First-principles data

DFT (LDA) gives As2 Ge2 S5 (P-3m1) a shear modulus (Hill average) of 38.04 GPa, a Young's modulus (Hill average) of 92.00 GPa, an elastic constant C11 of 139.0 GPa, an elastic constant C12 of 38.20 GPa and an elastic constant C13 of 27.31 GPa.

DFT (r2SCAN) gives zinc-blende magnesium selenide a volume of 26.2 Å³/atom.

DFT (r2SCAN) gives Ba2GeO4 (Fddd) (on the lattice of Ba2SiO4) (remark: doubtful: two programs disagree under PBEsol) a mean distance to the nearest neighbour of 2.001 Å and a mean distance from the Ge site to its 4 nearest neighbours of 1.759 Å.

hybrid DFT (HSE06) predicts that Al2 As3 Ga2 Sb1 (C2) (under biaxial strain of -3% in the (001) plane) has a longest distance from Sb to its first shell of neighbours of 2.610 Å and a strain normal to the (001) plane of 2.249 %.

CHGNet 0.3.0 (machine-learned potential) predicts that Ca1 O2 V1 (R-3m) (remark: not the ground state) has a lowest optical phonon at the zone centre (negative if imaginary) of 141.6 cm⁻¹.

DFT (r2SCAN) gives N6 V5 Zr1 (P-3m1) a formation energy of -1.23 eV/atom.

DFT (LDA) predicts that Co2 Ge1 Ni1 Si1 (P-6m2) (P = 12 GPa) has a density of states within about 0.2 eV of the Fermi level of 0.795 states/eV per atom.

DFT (LDA) predicts that In1 Ni5 (Cmmm) has a net magnetic moment of 0.17 μB/atom.

PET-MAD-S 1.6 (machine-learned potential) predicts that Cu2 S1 Se3 Sn1 Zn1 (Cm) has a formation energy of -0.51 eV/atom.

optB88-vdW gives vanadium pentoxide (P-1) (uniaxially strained by +2% along [100]) a calculated smallest direct gap of 1.870 eV. Measurements on unstrained V2O5 (Pmmn) find a smallest direct gap of 2.3 eV (powder, diffuse reflectance).

hybrid DFT (HSE06) gives Cd2AgAlTe4 (I-42m) (on the lattice of Mg2AgAlTe4) a calculated smallest direct gap of 1.842 eV.

PET-OMAD-S (machine-learned potential) gives Ba3 Mg2 Zn1 (P4/mmm) a shear modulus (Hill average) of 11.99 GPa, a Young's modulus (Hill average) of 29.60 GPa, an elastic constant C11 of 26.76 GPa, an elastic constant C12 of 13.01 GPa, an elastic constant C13 of 13.64 GPa and an elastic constant C33 of 34.35 GPa.

HISS gives Al1 In3 N4 (P-43m) a calculated smallest direct gap of 2.250 eV.

PET-OMat-S (machine-learned potential) predicts that O1 S1 Sr2 (R-3m) has a volume of 22.3 Å³/atom.

DFT (r2SCAN) gives Ag1 Ga1 Ta1 (P4/nmm) a resistivity times mean free path, ρλ (along c) of 49.72 10⁻¹⁶ Ω m².

DFT (PBEsol) gives barium stannate (C2/m) a lowest optical phonon at the zone centre (negative if imaginary) of 55.38 cm⁻¹, a mean electronic relative permittivity of 4.115 and a long-wavelength refractive index (mean over directions) of 2.029. As measured, BaSnO3 (cubic perovskite, Pm-3m) has an electronic permittivity of 4.3 (single crystal, 300 K, spectroscopic ellipsometry) and a refractive index of 2.35 (single crystal, at 355 nm).

TM predicts that Ta3Pd (Pm-3n) has a volume of 17.1 Å³/atom.

DFT (r2SCAN) gives platinum digermanide (Pnnm) (uniaxially strained by +1.2% along [001]) a volume of 17.8 Å³/atom. When unstrained PtGe2 (Pnnm) is measured, the volume is 17.39 Å³/atom (diffraction).

DFT (PBEsol) predicts that wurtzite aluminum nitride (under biaxial strain of -0.75% in the (11-20) plane) has a volume of 10.4 Å³/atom. Measurements on unstrained AlN (P63mc) find a volume of 10.43 Å³/atom (diffraction).

PET-OMat-S (machine-learned potential) predicts that In3Ga4NAs6 (Cm) has a shear modulus (Hill average) of 34.30 GPa, a Young's modulus (Hill average) of 86.15 GPa, a Poisson's ratio (Hill average) of 0.256, a Vickers hardness (empirical estimate) of 5.180 GPa, a longitudinal speed of sound in a polycrystal of 4.408 km/s and a transverse speed of sound in a polycrystal of 2.526 km/s.

DFT (r2SCAN) predicts that Ba1 S4 W1 (I41/a) has a hole mass (harmonic mean over directions) of 1.417 m_e.

hybrid DFT (HSE06) predicts that Mg2 Sn1 Te4 Tl2 (C2/m) has a formation energy of -0.61 eV/atom.

DFT (r2SCAN) gives Mo4 Nb1 Zr1 (P-3m1) (remark: without LO-TO splitting) a highest zone-center phonon frequency of 265 cm-1.

hybrid DFT (HSE06) predicts that Al3 Pt1 Ta2 (R-3m) has a volume of 15.4 Å³/atom.